DFT results

crystal, symmetry, system, theory, atomic volume [Å^3/atom], experiment
Pt7Ir, "Fm-3m, cubic", -, GFN1-xTB (tight binding), 17.1, -
greenockite (CdS), -, uniaxial strain ε = +2% along [0001], PET-OMAD-S (machine-learned potential), 24.9, unstrained CdS (P63mc): volume 25.12 Å³/atom (diffraction)
Ga2BNAs2, "Cm, monoclinic", -, PBEsol, 15.6, -
Al4GaN5, "I-4, tetragonal", at a pressure of 10 GPa, LDA, 10.0, -
Au2HPS4, P1, -, PBEsol, 21.7, -
Al2GaP2As, "P3m1, trigonal", uniaxial strain ε = +2% along [11-20], r2SCAN, 21.4, -
Ba4Au2CuAgAs4, Imm2, -, PBEsol, 26.0, -
InGaS2, "R-3m, rhombohedral", -, optB88-vdW, 21.6, -
MoRbSeO6, "P312, trigonal", -, r2SCAN-L, 15.9, -
CdSiAs2, "P-4m2, tetragonal", -, PBEsol, 23.9, -
ZnHgS2, "Pmc2_1, orthorhombic", -, LDA, 21.5, -
CsBrF6, "R-3m, rhombohedral", (11-20) plane strained biaxially by +0.75%, PBEsol, 19.5, unstrained CsBrF6 (R-3): volume 17.48 Å³/atom (diffraction)
W3Ta2Mo, "Amm2, orthorhombic", -, PBEsol, 16.2, -
Pb5C4Ge, I-4m2, +1% biaxial strain in the (001) plane, PET-OMat-S (machine-learned potential), 21.9, -
Zn2BeHgS4, "R3m, rhombohedral", -, LDA, 18.7, -
Al3Ru2Mg, "P4/mmm, tetragonal", -, r2SCAN+rVV10, 14.6, -
MnPdLaGe2, "I-4m2, tetragonal", (110) plane strained biaxially by +1%, PBEsol, 18.9, -
Zn2Sr3O5, "Immm, orthorhombic", -, PBEsol, 14.2, -
Ga3RuMg2, "R-3m, rhombohedral", (0001) plane strained biaxially by -1%, r2SCAN+D3(BJ)+SOC, 15.9, -
NaIrS2, R3m, -, PET-OMat-S (machine-learned potential), 18.4, -
CoMo, "Pmma, orthorhombic", -, MACE-MPA-0 (machine-learned potential), 12.9, -
Ni2CuAl, Pmmm, -, LDA, 10.8, -
Cu2HgGeS2Te2, C2, -, PBEsol+D3(BJ), 22.7, -
MgSc2CAs, P4/mmm, -, SevenNet-0 (machine-learned potential), 17.0, -